| Crystal | Space group | Case | observed | Method | Remark | Result |
|---|---|---|---|---|---|---|
| Zn2STe | P3m1 | +2.4% biaxial strain in the (11-20) plane | - | HISS | - | theoretical smallest direct gap 1.255 eV; energy relative to the unstrained cell 10.12 meV/atom; mean in-plane stress, positive in tension 2.774 GPa |
| SnGe5Si2 | Pmm2 | - | - | r²SCAN | - | volume 23 Å³/atom |
| tetragonal Ba1 Be2 P2 | I4/mmm | - | - | PBEsol | without LO-TO splitting | highest zone-center phonon 565 cm-1 |
| gamma-silicon nitride | Fd-3m | +3% (111) biaxial strain | - | PBEsol | - | lowest optical phonon at the zone centre (negative if imaginary) 289.7 cm⁻¹ |
| orthorhombic Hf1 Pt4 Ta1 | Pmmm | - | - | PBEsol | - | density 19.28 g/cm³; mean distance to the nearest neighbour 2.745 Å; lattice constant a 3.384 Å; lattice constant b 3.405 Å; lattice constant c 8.519 Å; mean distance from the Ta site to its 12 nearest neighbours 2.874 Å |
| cubic Cu1 Ga1 Ir1 Pd1 | F-43m | under 10 GPa pressure | - | PBEsol | without LO-TO splitting | highest zone-center phonon 237 cm-1 |
| trigonal silver fulminate (AgNCO) | - | under 12 GPa pressure | - | PBE0 | - | theoretical smallest direct gap 5.026 eV |
| hexagonal S1 Te1 Ti1 | P-6m2 | under 1.5 GPa pressure | - | rVV10 | - | magnetic moment 0.0 μB/atom |
| V2Os3 | I4/mmm | - | - | PET-OMat-S (machine-learned potential) | - | lowest optical phonon at the zone centre (negative if imaginary) 59.98 cm⁻¹ |
| orthorhombic Cs1 In2 | Imma | - | - | r²SCAN | - | volume 37 Å³/atom |
| tetragonal Ba1 Bi1 F1 Mg1 | P4/nmm | -1% (001) biaxial strain | - | PBEsol | doubtful | mean electronic relative permittivity 8.283; long-wavelength refractive index (mean over directions) 2.878 |
| 4H-silicon carbide | - | +0.5% (10-10) biaxial strain | unstrained SiC (3C (zinc blende), F-43m): highest zone-centre phonon 797.5 cm⁻¹ (292 K, FTIR reflectance) | PBEsol | without LO-TO splitting | highest zone-center phonon 898 cm-1 |
| orthorhombic La2 Pt2 Zn1 | Immm | - | - | PBEsol | - | lowest optical phonon at the zone centre (negative if imaginary) 78.30 cm⁻¹ |
| tetragonal aluminum antimonide | P42/mnm | - | AlSb (F-43m): smallest direct gap 2.2 eV | GW (G₀W₀@HSE06) | - | theoretical smallest direct gap 1.768 eV |
| PbZn2CdSe2Te2 | Cm | - | - | r²SCAN | - | formation energy -0.6 eV/atom |
| trigonal Au2 In2 Sb1 | P-3m1 | -3% [11-20] uniaxial strain | - | PET-OMAD-S (machine-learned potential) | - | lowest optical phonon at the zone centre (negative if imaginary) 51.18 cm⁻¹ |